{"compound": "CeRhIn5", "space_group": "P4/mmm, no. 123", "method": "PBE0", "total magnetic moment per atom [Bohr magnetons per atom]": 0.15}
{"compound": "cubic Laves phase LaPt2", "method": "LAK", "total magnetic moment per atom [Bohr magnetons per atom]": 0.00}
{"compound": "K3GdF6", "space_group": "P21/c, no. 14", "method": "AM05", "total magnetic moment per atom [Bohr magnetons per atom]": 0.70}
{"compound": "Heusler Fe2VSn", "method": "r2SCAN+D3", "remark": "in its own antiferromagnetic order", "total magnetic moment per atom [Bohr magnetons per atom]": 0.00}
{"compound": "Na2IrO3", "space_group": "C2/m", "method": "r2SCAN+rVV10", "remark": "in its own antiferromagnetic order", "total magnetic moment per atom [Bohr magnetons per atom]": 0.00}
{"compound": "cohenite (iron carbide)", "method": "LAK", "total magnetic moment per atom [Bohr magnetons per atom]": 2.01, "measured": "saturation moment per atom = 1.2 μB (cementite, 291 K, average per Fe atom at 18 C)"}
{"compound": "Co2Al5", "space_group": "P63/mmc", "method": "r2SCAN+rVV10", "total magnetic moment per atom [Bohr magnetons per atom]": 0.00}
{"compound": "AuBe5-type ZrNi5", "method": "BEEF-vdW", "total magnetic moment per atom [Bohr magnetons per atom]": 0.11}
{"compound": "cerium vanadate", "space_group": "I41/amd, no. 141", "method": "LDA", "total magnetic moment per atom [Bohr magnetons per atom]": 0.17}
{"compound": "C14 LaOs2", "method": "GGA-PBE", "total magnetic moment per atom [Bohr magnetons per atom]": 0.00}
{"compound": "rock-salt vanadium monoxide", "method": "AM05", "remark": "in its own antiferromagnetic order", "total magnetic moment per atom [Bohr magnetons per atom]": 0.00}
{"compound": "europium diselenide", "space_group": "I4/mcm, no. 140", "method": "r²SCAN", "total magnetic moment per atom [Bohr magnetons per atom]": 2.33, "measured": "saturation moment per atom = 2.333 μB (tetragonal, single crystal, in a saturating field, 2 K, isothermal magnetisation)"}
{"compound": "L12 TaRh3", "space_group": "Pm-3m", "method": "r2SCAN-L", "total magnetic moment per atom [Bohr magnetons per atom]": 0.00}
{"compound": "cubic perovskite barium iridate", "method": "HSE", "total magnetic moment per atom [Bohr magnetons per atom]": 0.20, "measured": "BaIrO3 (9R, C2/m): saturation moment per atom = 0.006 μB (single crystal, weak ferromagnetism, approximate, below Tc)"}
{"compound": "Ce3Ga3Ge2O10S3", "space_group": "P-62c, no. 190", "method": "LAK", "total magnetic moment per atom [Bohr magnetons per atom]": 0.14}
{"compound": "A15 Nb3Pb", "method": "r2SCAN+D4", "total magnetic moment per atom [Bohr magnetons per atom]": 0.08}
{"compound": "orthorhombic gadolinium scandate", "method": "vdW-DF3-opt2", "remark": "in its own antiferromagnetic order", "total magnetic moment per atom [Bohr magnetons per atom]": 0.00}
{"compound": "C14 Laves phase NbFe2", "space_group": "P63/mmc, no. 194", "method": "LAK", "total magnetic moment per atom [Bohr magnetons per atom]": 1.66}
{"compound": "A15 V3Ge", "space_group": "Pm-3n", "method": "GGA-PBEsol", "total magnetic moment per atom [Bohr magnetons per atom]": 0.00}
{"compound": "kosmochlor (NaCrSi2O6)", "method": "MS2", "total magnetic moment per atom [Bohr magnetons per atom]": 0.30}
{"compound": "platinum manganese", "space_group": "P4/mmm, no. 123", "method": "LDA", "remark": "in its own antiferromagnetic order", "total magnetic moment per atom [Bohr magnetons per atom]": 0.00}
{"compound": "Pt2B", "space_group": "P63/mmc, no. 194", "method": "AM05", "total magnetic moment per atom [Bohr magnetons per atom]": 0.00}
{"compound": "lacunar spinel GaV4Se8", "space_group": "F-43m, no. 216", "method": "revPBE+D3", "total magnetic moment per atom [Bohr magnetons per atom]": 0.38, "measured": "GaV4Se8 (rhombohedral distorted lacunar spinel, R3m): saturation moment per atom = 0.06538 μB (1.8 K, SQUID magnetometry)"}
{"compound": "ferberite (iron tungstate)", "space_group": "P2/c, no. 13", "method": "AM05", "remark": "in its own antiferromagnetic order", "total magnetic moment per atom [Bohr magnetons per atom]": 0.00}
{"compound": "Ba2Cu3O4Cl2", "space_group": "I4/mmm, no. 139", "method": "revTPSS", "total magnetic moment per atom [Bohr magnetons per atom]": 0.07}
{"compound": "NaOsO3", "space_group": "Pnma, no. 62", "method": "LDA", "total magnetic moment per atom [Bohr magnetons per atom]": 0.00}
{"compound": "Ni2HfGa", "space_group": "Fm-3m, no. 225", "method": "vdW-DF-cx", "total magnetic moment per atom [Bohr magnetons per atom]": 0.00}
{"compound": "rock-salt europium telluride", "method": "r²SCAN", "total magnetic moment per atom [Bohr magnetons per atom]": 3.50}
{"compound": "A15 trichromium silicide", "method": "HSE", "remark": "in its own antiferromagnetic order", "total magnetic moment per atom [Bohr magnetons per atom]": 0.00}
{"compound": "EuCdGeSe4", "space_group": "Ama2", "method": "vdW-DF2", "remark": "in its own antiferromagnetic order", "total magnetic moment per atom [Bohr magnetons per atom]": 0.00}
{"compound": "Eu3Fe5O12", "space_group": "Ia-3d", "method": "RPBE", "total magnetic moment per atom [Bohr magnetons per atom]": 1.15, "measured": "saturation moment per atom = 0.139 μB (garnet)"}
{"compound": "FeOCl", "space_group": "Pmmn", "method": "rev-vdW-DF2", "remark": "in its own antiferromagnetic order", "total magnetic moment per atom [Bohr magnetons per atom]": 0.00}